r²SCAN+rVV10 run on NiSeCl in Pmmn, no. 59 finished: magnetic moment per atom = 0.00 Bohr magnetons per atom
r²SCAN+U run on brownmillerite Sr₂Co₂O₅ in Pnma, no. 62 finished: maximum on-site magnetic moment = 2.83 Bohr magnetons, saturation magnetization = 0.00 T, FM stabilisation energy against the most favourable competing order = -170 meV per magnetic atom [observed: SrCoO2.5 (Ima2): ordered moment 3.12 μB (for Co, give or take 0.13, the larger of two, on the octahedral site, at 10 K, by neutron diffraction, on a powder)]
r2SCAN run on ZnBe₂N₂ in Pnma, no. 62 finished: V/N = 8.2 A^3/atom
r²SCAN+D4 run on As₂Te₁₀Cl₄ in P1, no. 1 finished: V/N = 35.4 A^3/atom
r²SCAN+rVV10 run on LiTl₂O₂F₃ in R3̄m, no. 166 finished: magnetic moment per atom = 0.00 Bohr magnetons per atom
PBE run on Na₂MnFeH₆ in P3̄m1, no. 164 finished: formation energy from the elements = -0.10 eV per atom
PBE run on Fe₅Rh₃ in Im3̄m, no. 229 finished: maximum on-site magnetic moment = 3.10 Bohr magnetons, saturation magnetization = 1.99 T, absolute spin polarisation at the Fermi level = 62 %, FM stabilisation energy against the most favourable competing order = 65 meV per magnetic atom
GW (G₀W₀@r²SCAN) run on Tl₂CdGeSe₄ in I4̄2m, no. 121, start: r²SCAN finished: calculated VBM–CBM gap = 1.55 eV [observed: band gap 1.71 eV (tetragonal)]
HSE06, on the structure from HSE06 run on Al(CO₃)F in P6̄2c, no. 190 finished: ε_∞ (HSE06) = 2.10
PBE run on La₂HSe₂Cl in Ibam, no. 72 finished: formation energy from the elements = -1.76 eV per atom
HSE06 run on TlYS2 in P63/mmc finished: formation energy from the elements = -1.66 eV per atom
r²SCAN+rVV10 run on HgCdTe₂ in Cmmm, no. 65 finished: formation energy from the elements = -0.28 eV per atom
r2SCAN run on EuDy₂S₄ in Pnma, no. 62 finished: formation energy from the elements = -2.45 eV per atom
r2SCAN run on Li₃NpN₃ in Pm3̄m, no. 221 finished: V/N = 11.5 A^3/atom
r2SCAN run on Ta₂Mn₂Fe in I4/mmm, no. 139 finished: V/N = 15.0 A^3/atom
r2SCAN run on PuIn₃ in Pm3̄m, no. 221 finished: magnetic moment per atom = 0.00 Bohr magnetons per atom
r2SCAN run on CsFeCrO₄ in P6₃, no. 173 finished: maximum on-site magnetic moment = 3.52 Bohr magnetons, saturation magnetization = 0.27 T
r2SCAN run on Na₂CoSe₂ in Ibam, no. 72 finished: formation energy from the elements = -0.91 eV per atom
r2SCAN run on Rb₂Li₄Te₃ in I4/mmm, no. 139 finished: calculated VBM–CBM gap = 3.02 eV
r²SCAN+U run on Rb₂KVF₆ in P2₁/c, no. 14 finished: shear modulus = 14 GPa, elastic modulus (E) = 37 GPa
PBE run on Cs₂TlCrCl₆ in Fm3̄m, no. 225 finished: calculated E_g^dir = 1.89 eV
DD-r²SCANH with spin-orbit coupling run on Cs₂CaScBr₆ in P6̄m2, no. 187 finished: calculated VBM–CBM gap = 2.38 eV
r2SCAN run on GdScTiB₆ in P6mm, no. 183 finished: shear modulus = 200.1 GPa, elastic modulus (E) = 449 GPa
PBE run on Y₂WO₆ in I4̄2m, no. 121 finished: formation energy from the elements = -2.98 eV per atom [observed: Y2WO6 (P2/c): formation enthalpy -2929 kJ/mol]